{"compound": "Sr2Ta2O7", "space_group": "Cmcm, #63", "observed": "band gap 4.5 eV", "method": "HSE", "theoretical band gap [eV]": 4.5}
{"compound": "NaTeO2Br", "space_group": "P21/m, #11", "method": "r²SCAN", "theoretical band gap [eV]": 2.7}
{"compound": "Rb2TlMo3F12", "space_group": "C2/m, #12", "method": "HSE", "theoretical band gap [eV]": 3.4}
{"compound": "TlSrF5", "space_group": "C2/c, #15", "method": "HSE", "theoretical band gap [eV]": 5.2}
{"compound": "C9H8Br2O3", "space_group": "P21, #4", "method": "HSE", "theoretical band gap [eV]": 3.2}
{"compound": "pyroxene CaMnGe2O6", "observed": "band gap 3.44 eV (powder, diffuse reflectance)", "method": "HSE", "theoretical band gap [eV]": 2.9}
{"compound": "SnSeS", "space_group": "P63mc, #186", "observed": "SnSeS (alloy, P-3m1): band gap 1.59 eV (nanostructure, diffuse reflectance)", "method": "HSE", "theoretical band gap [eV]": 1.4}
{"compound": "Cs2AlF5", "space_group": "Pmn21, #31", "method": "HSE", "theoretical band gap [eV]": 8.1}
{"compound": "Na4Ge2Te5", "space_group": "P-1", "method": "HSE", "theoretical band gap [eV]": 1.7}
{"compound": "La4COS2", "space_group": "P2/m, #10", "method": "r²SCAN", "theoretical band gap [eV]": 0.0}
{"compound": "ScRh4ZnIn2", "space_group": "P4/mmm, #123", "method": "r²SCAN", "theoretical band gap [eV]": 0.0}
{"compound": "Rb2NbOCl5", "space_group": "I4mm, #107", "method": "HSE", "theoretical band gap [eV]": 3.2}
{"compound": "C18H18OSi", "space_group": "P21, #4", "method": "HSE", "theoretical band gap [eV]": 4.0}
{"compound": "LiCo(SeO4)2", "space_group": "C2/m, #12", "method": "HSE", "theoretical band gap [eV]": 2.5}
{"compound": "Ni2RhSe2", "space_group": "P-1, #2", "method": "HSE", "theoretical band gap [eV]": 0.0}
{"compound": "HgCd3As2Br2", "space_group": "Pmma", "method": "r²SCAN+rVV10", "theoretical band gap [eV]": 1.4}